DFT results

With DFT-LDA, we obtain for CrCuSe$_{4}$ (P2/m) a calculated band gap of 0.00 eV. With HSE06 hybrid DFT, we obtain for MgAl$_{2}$O$_{4}$ spinel a calculated band gap of 7.18 eV. Calculations on Li$_{2}$InAlTe$_{4}$ (I$\bar{4}$) with HSE06 hybrid DFT yield a calculated band gap of 2.61 eV. With DFT (PBEsol), we obtain for Sn5SSe2Te2 (I4mm) (on the lattice of Pb5SSe2Te2) a calculated band gap of 0.16 eV. With mBJ, we obtain for Al$_{2}$BiSbO$_{8}$ (Cmmm) a calculated band gap of 1.70 eV. Calculations on Al$_{2}$BAs$_{3}$ (P3m1) with HSEsol yield a calculated band gap of 1.17 eV. With DFT-LDA, we obtain for Cd$_{3}$MgSTe$_{3}$ (R3m) a calculated band gap of 0.38 eV. With optPBE-vdW, we obtain for CaInSCl (R3m) a calculated band gap of 2.31 eV. Calculations on Cs$_{2}$KNaOI$_{2}$ (Immm) ((001) biaxial strain, ε = -2.4%) with HSE06 hybrid DFT yield a calculated band gap of 2.86 eV. Calculations on Y$_{6}$Al$_{2}$C (Fm$\bar{3}$m) with r2SCAN meta-GGA yield a calculated band gap of 0.00 eV. Calculations on ε-InSe ([0001] axis strained by -3%, remaining dimensions unchanged) with rev-vdW-DF2 yield a calculated band gap of 0.00 eV. In experiments on unstrained InSe (P-6m2), the band gap is 1.31 eV (4 K, near-band-edge photoluminescence peak). With TPSSh, we obtain for GaPSe$_{4}$ (P$\bar{4}$2c) a calculated band gap of 2.37 eV.